Computed values

Crystal	Symmetry	lab value	Method	Remark	Result
Zn6S5Te	P3m1, trigonal	-	Stillinger-Weber (force field)	-	shear modulus (Hill average) 33.73 GPa; Young's modulus (Hill average) 91.37 GPa; elastic constant C11 178.9 GPa; elastic constant C12 92.51 GPa; elastic constant C13 72.17 GPa; elastic constant C33 129.8 GPa
Sr3Sc2O5Se	P4/mmm, tetragonal	-	MACE-MPA-0 (machine-learned potential)	-	shear modulus (Hill average) 38.10 GPa; Young's modulus (Hill average) 100.1 GPa; elastic constant C11 167.8 GPa; elastic constant C12 91.46 GPa; elastic constant C13 46.74 GPa; elastic constant C33 125.1 GPa
Ga3Bi3Te4Se2	P-1, triclinic	-	DFT-PBEsol	-	shear modulus (Hill average) 27.43 GPa; Young's modulus (Hill average) 66.92 GPa; highest zone-centre vibration of the computed cell 125.5 cm⁻¹; energy of mixing from GaBiTe2 and GaBiSe2 in the R-3m structure 12.58 meV/atom; Poisson's ratio (Hill average) 0.220; longitudinal speed of sound in a polycrystal 3.210 km/s
Sr2Zn2Sb2O	P63/mmc	-	PET-OMAD-S (machine-learned potential)	-	shear modulus (Hill average) 30.27 GPa; Young's modulus (Hill average) 76.39 GPa; elastic constant C11 99.52 GPa; elastic constant C12 45.85 GPa; elastic constant C13 30.58 GPa; elastic constant C33 76.34 GPa
Zn4Se3Te	I-42m, tetragonal	-	MACE-MPA-0+D3(BJ) (machine-learned potential)	-	shear modulus (Hill average) 24.24 GPa; Young's modulus (Hill average) 64.14 GPa; elastic constant C11 80.34 GPa; elastic constant C12 50.90 GPa; elastic constant C13 51.35 GPa; elastic constant C33 76.35 GPa
TaPtCu4 intermetallic	F-43m, cubic	-	EAM (force field)	-	shear modulus (Hill average) 66.39 GPa; Young's modulus (Hill average) 177.7 GPa; elastic constant C11 256.1 GPa; elastic constant C12 146.8 GPa; elastic constant C44 75.64 GPa; Poisson's ratio (Hill average) 0.338
NiPd3Co4	C222	-	PET-OMat-S (machine-learned potential)	-	shear modulus (Hill average) 66.60 GPa; Young's modulus (Hill average) 173.7 GPa; Poisson's ratio (Hill average) 0.304; longitudinal speed of sound in a polycrystal 4.855 km/s; transverse speed of sound in a polycrystal 2.576 km/s; elastic Debye temperature 367.4 K
Ca2Mg3Zn intermetallic	R-3m, rhombohedral	-	PET-OMAD-S (machine-learned potential)	-	shear modulus (Hill average) 18.22 GPa; Young's modulus (Hill average) 45.73 GPa; elastic constant C11 55.96 GPa; elastic constant C12 19.24 GPa; elastic constant C13 17.32 GPa; elastic constant C33 60.51 GPa
Ti6IrBi intermetallic	Pm-3, cubic	-	PET-OMat-S (machine-learned potential)	-	shear modulus (Hill average) 46.74 GPa; Young's modulus (Hill average) 125.6 GPa; elastic constant C11 216.8 GPa; elastic constant C12 92.00 GPa; elastic constant C44 38.47 GPa; Poisson's ratio (Hill average) 0.343
LaYCu2 intermetallic	P4/mmm, tetragonal	-	PET-OMat-S (machine-learned potential)	-	shear modulus (Hill average) 24.08 GPa; Young's modulus (Hill average) 63.87 GPa; elastic constant C11 86.43 GPa; elastic constant C12 47.05 GPa; elastic constant C13 46.58 GPa; elastic constant C33 98.70 GPa
Sc2Pd2Zn intermetallic	Immm, orthorhombic	-	MACE-MPA-0 (machine-learned potential)	-	shear modulus (Hill average) 25.45 GPa; Young's modulus (Hill average) 69.71 GPa; Poisson's ratio (Hill average) 0.369; longitudinal speed of sound in a polycrystal 4.312 km/s; transverse speed of sound in a polycrystal 1.962 km/s; elastic Debye temperature 249.0 K
CuAlSnTe4 (copper aluminum tin telluride)	I-4, tetragonal	-	MACE-MPA-0 (machine-learned potential)	-	shear modulus (Hill average) 14.79 GPa; Young's modulus (Hill average) 37.76 GPa; elastic constant C11 38.20 GPa; elastic constant C12 21.22 GPa; elastic constant C13 23.16 GPa; elastic constant C33 43.21 GPa
HfTiO4 (hafnium titanium oxide)	I41/amd, tetragonal	-	DFT-PBEsol	-	shear modulus (Hill average) 51.93 GPa; Young's modulus (Hill average) 143.9 GPa; elastic constant C11 347.7 GPa; elastic constant C12 127.0 GPa; elastic constant C13 139.5 GPa; elastic constant C33 387.7 GPa
Al3P2As	Imm2, orthorhombic	-	GFN1-xTB (tight binding)	-	shear modulus (Hill average) 35.41 GPa; Young's modulus (Hill average) 90.81 GPa; Poisson's ratio (Hill average) 0.282; Vickers hardness (empirical estimate) 5.347 GPa; longitudinal speed of sound in a polycrystal 6.439 km/s; transverse speed of sound in a polycrystal 3.547 km/s
SrCd3S4	P4/mmm	-	DFT-PBEsol	-	shear modulus (Hill average) 33.54 GPa; Young's modulus (Hill average) 86.67 GPa; elastic constant C11 106.0 GPa; elastic constant C12 52.49 GPa; elastic constant C13 42.76 GPa; elastic constant C33 139.9 GPa
LaYAgCu intermetallic	P4mm, tetragonal	-	PET-MAD-S 1.6 (machine-learned potential)	-	shear modulus (Hill average) 20.50 GPa; Young's modulus (Hill average) 55.02 GPa; elastic constant C11 78.45 GPa; elastic constant C12 43.55 GPa; elastic constant C13 48.49 GPa; elastic constant C33 85.58 GPa
Ga6PAs5	P3m1, trigonal	-	PET-MAD-S 1.6+D3(BJ) (machine-learned potential)	-	shear modulus (Hill average) 42.60 GPa; Young's modulus (Hill average) 105.9 GPa; elastic constant C11 131.0 GPa; elastic constant C12 45.27 GPa; elastic constant C13 27.65 GPa; elastic constant C33 154.8 GPa
chalcopyrite CuAlSe2	-	-	PET-OMAD-S (machine-learned potential)	-	shear modulus (Hill average) 26.61 GPa; Young's modulus (Hill average) 70.87 GPa; elastic constant C11 91.69 GPa; elastic constant C12 58.41 GPa; elastic constant C13 60.17 GPa; elastic constant C33 91.29 GPa
NiAl4Ge (nickel aluminum germanide)	P4/mmm, tetragonal	-	PET-OMat-S (machine-learned potential)	-	shear modulus (Hill average) 35.20 GPa; Young's modulus (Hill average) 92.67 GPa; elastic constant C11 145.1 GPa; elastic constant C12 54.32 GPa; elastic constant C13 55.48 GPa; elastic constant C33 136.4 GPa
half-Heusler MgPtSb	-	-	PET-OMAD-S (machine-learned potential)	-	shear modulus (Hill average) 34.69 GPa; Young's modulus (Hill average) 92.80 GPa; elastic constant C11 134.5 GPa; elastic constant C12 75.61 GPa; elastic constant C44 38.72 GPa; Poisson's ratio (Hill average) 0.338
Cu2SiS3	Imm2, orthorhombic	-	PET-OMat-S (machine-learned potential)	-	shear modulus (Hill average) 34.65 GPa; Young's modulus (Hill average) 90.68 GPa; Poisson's ratio (Hill average) 0.308; longitudinal speed of sound in a polycrystal 5.662 km/s; transverse speed of sound in a polycrystal 2.980 km/s; elastic Debye temperature 379.8 K
LiSc2NbO6 (lithium scandium niobium oxide)	R3, rhombohedral	-	DFT-r2SCAN	-	shear modulus (Hill average) 65.68 GPa; Young's modulus (Hill average) 165.3 GPa; elastic constant C11 245.7 GPa; elastic constant C12 105.2 GPa; elastic constant C13 49.86 GPa
TaIrCu intermetallic	Imm2, orthorhombic	-	SevenNet-0 (machine-learned potential)	-	shear modulus (Hill average) 39.86 GPa; Young's modulus (Hill average) 112.5 GPa; Poisson's ratio (Hill average) 0.411; longitudinal speed of sound in a polycrystal 4.022 km/s; transverse speed of sound in a polycrystal 1.562 km/s; elastic Debye temperature 214.8 K
SrInAlTe4 (strontium indium aluminum telluride)	P4/nbm, tetragonal	-	PET-MAD-S 1.6 (machine-learned potential)	-	shear modulus (Hill average) 14.61 GPa; Young's modulus (Hill average) 36.71 GPa; elastic constant C11 38.84 GPa; elastic constant C12 18.94 GPa; elastic constant C13 13.30 GPa; elastic constant C33 59.01 GPa
Ba3TiSn2O9	P-3m1	-	PET-MAD-S 1.6 (machine-learned potential)	-	shear modulus (Hill average) 107.3 GPa; Young's modulus (Hill average) 263.0 GPa; elastic constant C11 304.4 GPa; elastic constant C12 88.70 GPa; elastic constant C13 86.30 GPa; elastic constant C33 306.4 GPa
Be2SeTe	I-42d	-	MACE-MPA-0+D3(BJ) (machine-learned potential)	-	shear modulus (Hill average) 43.88 GPa; Young's modulus (Hill average) 111.1 GPa; elastic constant C11 122.9 GPa; elastic constant C12 62.27 GPa; elastic constant C13 56.76 GPa; elastic constant C33 115.8 GPa
Ga2Al5P4As3	R3m	-	PET-MAD-S 1.6 (machine-learned potential)	-	shear modulus (Hill average) 44.33 GPa; Young's modulus (Hill average) 110.8 GPa; elastic constant C11 140.8 GPa; elastic constant C12 44.46 GPa; elastic constant C13 35.22 GPa; elastic constant C33 152.1 GPa
RbKO (rubidium potassium oxide)	F-43m, cubic	-	DFT-PBEsol	-	shear modulus (Hill average) 10.12 GPa; Young's modulus (Hill average) 27.17 GPa; elastic constant C11 64.07 GPa; elastic constant C12 11.16 GPa; elastic constant C44 4.61 GPa
CaAlNbIr2 intermetallic	I-4m2, tetragonal	-	PET-OMat-S (machine-learned potential)	-	shear modulus (Hill average) 38.12 GPa; Young's modulus (Hill average) 104.3 GPa; elastic constant C11 158.9 GPa; elastic constant C12 107.2 GPa; elastic constant C13 112.4 GPa; elastic constant C33 214.8 GPa
TaB2 (tantalum boride)	R-3m, rhombohedral	TaB2 (P6/mmm): shear modulus 228 GPa (powder), Young's modulus 551 GPa	PET-OMAD-S (machine-learned potential)	-	shear modulus (Hill average) 149.9 GPa; Young's modulus (Hill average) 372.3 GPa; elastic constant C11 382.8 GPa; elastic constant C12 132.6 GPa; elastic constant C13 133.5 GPa; elastic constant C33 653.6 GPa
MnAu7 intermetallic	I4/mmm, tetragonal	-	MACE-MPA-0 (machine-learned potential)	doubtful	shear modulus (Hill average) 21.82 GPa; Young's modulus (Hill average) 61.91 GPa; highest zone-centre vibration of the computed cell 144.5 cm⁻¹; Poisson's ratio (Hill average) 0.418; longitudinal speed of sound in a polycrystal 3.050 km/s; transverse speed of sound in a polycrystal 1.142 km/s
Ag2CdPbS4	I-42m	-	PET-MAD-S 1.6+D3(BJ) (machine-learned potential)	-	shear modulus (Hill average) 10.88 GPa; Young's modulus (Hill average) 30.64 GPa; elastic constant C11 61.96 GPa; elastic constant C12 51.62 GPa; elastic constant C13 51.39 GPa; elastic constant C33 64.03 GPa